With SevenNet-l3i5+D3(BJ) (machine-learned potential), we obtain for bismuth oxyselenide (Bi₂O₂Se) [I4/mmm] an average volume per atom of 18.4 Å³ per atom. In experiments on it, the volume is 18.49 Å³/atom (diffraction). With rigid-ion Morse (force field), we obtain for Sc4MgZnO8 [F-43m] an average volume per atom of 11.9 Å³ per atom. Calculations on MoV₂O₈ [Cm] with rVV10 yield an average volume per atom of 13.5 Å³ per atom. As measured, MoV2O8 (Cmm2) has a volume of 13.18 Å³/atom (diffraction). With DFT-PBEsol, we obtain for TaBiInSbO₈ [Cm] an average volume per atom of 13.5 Å³ per atom. With PET-OMAD-S (machine-learned potential), we obtain for Pt3Hg [Pm-3m] an average volume per atom of 16.0 Å³ per atom. With MACE-MPA-0 (machine-learned potential), we obtain for MnCoSeTe [P3m1] an average volume per atom of 18.7 Å³ per atom. Calculations on Y₂Sc₃N₅ [I4/mmm] with DFT-PBE yield an average volume per atom of 12.9 Å³ per atom. With MACE-MPA-0 (machine-learned potential), we obtain for Ruddlesden-Popper Ba2SnO4 [I4/mmm] an average volume per atom of 17.0 Å³ per atom. As measured, Ba2SnO4 (I4/mmm) has a volume of 16.17 Å³/atom (diffraction). With r²SCAN+D3(BJ), we obtain for WMoS2Se2 [Pm] an average volume per atom of 19.2 Å³ per atom. With PET-OMAD-S (machine-learned potential), we obtain for In4GaSb5 [R3m] an average volume per atom of 33.4 Å³ per atom. With DFT-PBE, we obtain for Hf6In5 [P63/mmc] an average volume per atom of 22.8 Å³ per atom. With MACE-MPA-0 (machine-learned potential), we obtain for ordered InAl₀.₅Ga₀.₅O₃ [Cm] an average volume per atom of 12.3 Å³ per atom. Calculations on hexagonal Laves phase Os₂Sc with PET-OMat-S (machine-learned potential) yield an average volume per atom of 16.8 Å³ per atom. Calculations on ZnTh₂ [I4/mcm] with DFT-PBEsol yield an average volume per atom of 25.7 Å³ per atom. When it is measured, the volume is 27.15 Å³/atom (diffraction). With DFT-PBEsol, we obtain for potassium orthotungstate (K₂WO₄) [C2/m] an average volume per atom of 18.2 Å³ per atom. When it is measured, the volume is 18.36 Å³/atom (diffraction). Calculations on InGa3Se4 [P21/m] with r²SCAN+D4 yield an average volume per atom of 25.9 Å³ per atom. With PET-MAD-S 1.6 (machine-learned potential), we obtain for Ge₅Si [P3m1] an average volume per atom of 22.4 Å³ per atom. Calculations on ordered Al₀.₁₂₅In₀.₈₇₅P₀.₇₅As₀.₂₅ [C2] with PET-MAD-S 1.6+D3(BJ) (machine-learned potential) yield an average volume per atom of 25.3 Å³ per atom. With MACE-MPA-0 (machine-learned potential), we obtain for MoGaAs [I4mm] an average volume per atom of 15.3 Å³ per atom. With DFT-PBEsol, we obtain for CdAs [Pbca] an average volume per atom of 23.2 Å³ per atom. Calculations on beta-quartz germanium(IV) oxide with DFT-PBE yield an average volume per atom of 17.1 Å³ per atom. When GeO2 (P42/mnm) is measured, the volume is 9.20 Å³/atom (diffraction). Calculations on In₂CO [P3m1] with DFT-PBEsol yield an average volume per atom of 16.3 Å³ per atom. With r²SCAN+D3(BJ), we obtain for zincblende silver monochloride an average volume per atom of 26.3 Å³ per atom. In the lab, AgCl (Fm-3m) shows a volume of 21.33 Å³/atom (diffraction). With PBE+D3(BJ), we obtain for In2SeS [Cm] an average volume per atom of 27.8 Å³ per atom.